- (110) InGaBi2 surface [I-42d], 4.6 Å thick film: PBEsol electron affinity χ 3.75 eV
- Ba2Au2Sn [Immm], (010) surface, 6.4 Å film: r²SCAN electron affinity χ 2.67 eV
- (010) SrBiO2Cl surface [P21/m], 4.2 Å thick film: LDA electron affinity χ 3.08 eV
- (001) niobium dioxide surface [P21/c], 5.1 Å thick film: r²SCAN electron affinity χ 4.15 eV
- (11-20) BaSrSbI surface [R3m], 7.3 Å thick film: MS1 electron affinity χ 2.26 eV
- SrThBr6 [Pmma], ultrathin sheet, 1-layer slab: HLE17 electron affinity χ 6.69 eV
- (11-20) HgIn4As4Se surface [R3m], 8.6 Å thick film: HISS electron affinity χ 3.97 eV
- Ga4N3P, (11-20) film, about 8 Å thick (on the ordered crystal's own axes), with Sb for the outermost P: BEEF-vdW electron affinity χ 4.41 eV
- (010) In4GaAs4Sb surface [Cm], 6.5 Å thick film: HSE06 electron affinity χ 4.29 eV
- Ag2CdP2S6, sheet: vdW-DF2 electron affinity χ 4.47 eV
- (100) CdHg2Zn2Se5 surface [I-4m2], 4.2 Å thick film: r2SCAN+D4 electron affinity χ 3.83 eV
- (010) CsAsH2 surface [Cm], 5.9 Å thick film: HSE06 electron affinity χ 1.35 eV
- (010) CsOsNO3 surface [Pnma], 10.9 Å thick film: PBEsol electron affinity χ 4.10 eV
- (11-20) CsRbHCl surface [R3m], 4.5 Å thick film: HSE06 electron affinity χ 0.67 eV
- Ti2VO4 [Fdd2], (100) surface, 7.1 Å film: r²SCAN (remark: doubtful) electron affinity χ 3.78 eV
- CsHS [I4/m], (101) surface, 12.0 Å film: AM05 electron affinity χ 0.45 eV
- (100) SrGaAlSe4 surface [P4/nbm], 15.3 Å thick film: r²SCAN electron affinity χ 3.86 eV
- CdSn5Se6 [C2/m], (010) surface, 18.8 Å film: HISS electron affinity χ 4.27 eV
- (11-20) ScSH surface [P-6m2], 5.2 Å thick film: WC electron affinity χ 3.59 eV
- (001) SnGeO4 surface [Pmmm], 9.8 Å thick film: HSE06 electron affinity χ 5.21 eV
- Sn2GeS2Se4, ultrathin sheet: HSE06 electron affinity χ 5.25 eV
- In2ZrI6 [R-3], ultrathin sheet, 4 monolayers: HSE06 electron affinity χ 3.98 eV
- (100) Cd2ZnS2Te surface [Imm2], 6.2 Å thick film: vdW-DF-cx (remark: doubtful: the cells may differ in a second way, such as a distortion that only some of them made, so their differences needn't come from the stated change) electron affinity χ 3.76 eV
- GeSe [Imm2], (100) surface, 11.3 Å film: r²SCAN electron affinity χ 4.27 eV [experimental value: GeSe (Pnma): electron affinity 4.27 eV (ionisation energy less the band gap)]